DFT results

Cs2Cu2ZrTe4 (cesium copper zirconium telluride) (C222), biaxial ε_∥ = -0.75%, (001) plane by HSE06 hybrid DFT -> calculated electronic band gap 1.98 eV
Li3AuTe2 (lithium gold telluride) (I4132) by r2SCAN meta-GGA (remark: doubtful) -> hole conductivity effective mass (directional harmonic mean) 0.930 m_0
intermetallic AgAu2Pb (Cmc21), -2.25% biaxial strain parallel to (100), zero out-of-plane strain by r2SCAN meta-GGA (remark: doubtful) -> electronic density of states near the Fermi level (within about 0.2 eV) 0.340 states/eV per atom
NaHO (P4/nmm) by HSE06+D3 -> E_onset (α = 10 μm⁻¹) 6.330 eV, reflectance at 589 nm 3.201 %, RI at 589 nm 1.436, extinction coefficient at 589 nm 0.000, RI at 193 nm 1.570, extinction coefficient at 193 nm 0.160; vs measured: NaHO (orthorhombic, Cmcm): refractive index 1.457 (at 589 nm, least principal value)
Y3PSb2 (P-3m1) by PET-OMAD-S (machine-learned potential) -> lowest zone-center optical phonon frequency (negative if imaginary) 92.79 cm-1
intermetallic Pd2NiSn4 (R-3m) by SevenNet-l3i5 (machine-learned potential) -> bulk modulus K 84 GPa
SnHg2S2Te (P3m1) by GGA-PBEsol -> electronic density of states near the Fermi level (within about 0.2 eV) 0.240 states/eV per atom
intermetallic ScTiNi (P-62m) by PET-OMat-S (machine-learned potential) -> volume per atom 16.9 A^3/atom
Nb9AsO25 (P4/n), +1.5% [110] uniaxial strain by GGA-PBEsol -> CBM effective mass 0.99 m_0
intermetallic MnFe8Co3Ni4 (P4mm) by HSEsol -> electronic density of states near the Fermi level (within about 0.4 eV) 0.462 states/eV per atom, spin polarization near E_F -58.36 %, largest local magnetic moment (spin contribution) 3.408 Bohr magnetons
CdTl2GeO4 (I-4) by MACE-MPA-0 (machine-learned potential) -> E_f -1.28 eV/atom
UCa2As2O10 (C2/m) by PBEsol+U -> volume per atom 13.8 A^3/atom
YAu2Zn5 (Immm), -0.75% biaxial strain in the (001) plane by r2SCAN meta-GGA -> calculated electronic band gap 0.00 eV
C2H6O6 (P21/c) by rVV10 (remark: without LO-TO splitting) -> highest phonon wavenumber at q = 0 (without LO–TO splitting) 3006 cm-1; vs measured: highest zone-centre phonon 3498 cm⁻¹ (295 K, polarized infrared reflectance)
C14H12F4At2N2 (P21/c) by rVV10 -> volume per atom 11.9 A^3/atom
TlBiF6 (thallium bismuth fluoride) (R-3) by HSE06 hybrid DFT -> calculated electronic band gap 2.79 eV
Cu6ZnO8 (Fm-3m), -1% uniaxial strain along [111] by DFT-LDA -> calculated electronic band gap 0.00 eV
alpha-titanium (P63/mmc), applied [0001]–[11-20] shear of +2.25% by DFT-LDA -> ⟨v_F⟩ 2.444 10⁵ m/s
intermetallic WCoPt2 (I4/mmm), spins antiparallel between neighbouring (110) planes by SOGGA11 -> magnetization M 0.00 μ_B/atom
Zn2Cd2SSe3 (P-421m) by HSE06 hybrid DFT -> E_onset (α = 10 μm⁻¹) 3.535 eV, reflectance at 589 nm 19.88 %, RI at 589 nm 2.609, extinction coefficient at 589 nm 0.038, RI at 193 nm 2.814, extinction coefficient at 193 nm 1.825
intermetallic V2Al (I4/mcm) by HSE06 hybrid DFT (remark: doubtful) -> energy per atom referenced to the I4/mmm structure 263.6 meV/atom
SnZnGePAs (P1), biaxial ε_∥ = +1%, (001) plane by r2SCAN meta-GGA -> lattice parameter a 3.990 angstrom, b lattice parameter 4.858 angstrom, unit cell dimension c 6.241 angstrom, ρ 5.403 g/cm³, mean NN distance 2.459 angstrom, shortest Sn–neighbor distance in the first coordination shell 2.584 angstrom
AuCd-type IrMo by GGA-PBEsol -> electronic density of states near the Fermi level (within about 0.2 eV) 0.666 states/eV per atom, ⟨v_F⟩ 5.512 10⁵ m/s, shear modulus (VRH average) 193.2 GPa, Young's modulus (Voigt–Reuss–Hill average) 487.3 GPa, ν_VRH 0.261, polycrystalline longitudinal sound velocity 6.021 km/s
YAgSe2 (yttrium silver selenide) (C2/m), biaxial ε_∥ = +3%, (100) plane by r2SCAN meta-GGA -> lattice parameter a 15.46 angstrom, b lattice parameter 4.315 angstrom, unit cell dimension c 7.432 angstrom, ρ 5.419 g/cm³, mean NN distance 2.711 angstrom, shortest Ag–neighbor distance in the first coordination shell 2.629 angstrom; vs measured: unstrained YAgSe2 (orthorhombic, AgErSe2 type, P212121): density 5.79 g/cm³ (X-ray density)